Calculations on ZrS$_3$ (#11) with HSE06+D3 yield a cell volume per atom of 21.1 Å3/atom.

With DFT-r2SCAN, we obtain for LaCe$_2$Fe$_3$Ge$_9$ (#42) a cell volume per atom of 18.2 Å3/atom.

With DFT-HSE06, we obtain for La$_5$Y$_3$Sb$_8$ (#166) (+1.5% (0001) biaxial strain) a cell volume per atom of 33.3 Å3/atom.

Calculations on Cr3Si-type V$_3$Ni with rVV10 yield a cell volume per atom of 12.9 Å3/atom.

Experiment gives CO2 (Pa-3) at ambient pressure a volume of 14.82 Å³/atom (150 K, diffraction). With rev-vdW-DF2, we obtain for CO$_2$-III (at 6 GPa) a cell volume per atom of 10.9 Å3/atom.

With DFT-r2SCAN, we obtain for CoNiRhSe$_4$ (#8) (remark: doubtful: the cells may be in different spin or electronic states, so their differences needn't come from the stated change) a cell volume per atom of 17.0 Å3/atom.

Calculations on CsNiS$_2$ (#71) with DFT-r2SCAN yield a cell volume per atom of 27.7 Å3/atom.

With r2SCAN+SOC, we obtain for Ba$_4$Ge (#87) a cell volume per atom of 51.4 Å3/atom.